crystal & space group & case & functional & remark & result & lab value \\
\hline
InZr2S3 & P-3m1, No. 164 & at 1 GPa & DFT-LDA & - & density of states within about 0.2 eV of the Fermi energy 0.450 states/eV per atom & - \\
ε-iron monosilicide & - & -0.8% (001) biaxial strain & GGA-PBEsol & without LO-TO splitting & highest Γ-point phonon frequency 491 cm^-1 & unstrained FeSi (cubic B20, P213): highest zone-centre phonon = 454 cm⁻¹ (single crystal, 4 K, far-infrared reflectivity) \\
Nb2AgCu3 & P3m1 & - & SevenNet-0 (machine-learned potential) & - & lowest optical phonon frequency at Γ (imaginary shown as negative) 43.69 cm^-1 & - \\
ZrCa3CAs2 & P-6m2, No. 187 & - & GGA-PBEsol & - & mean atomic volume 23.7 Å^3/atom & - \\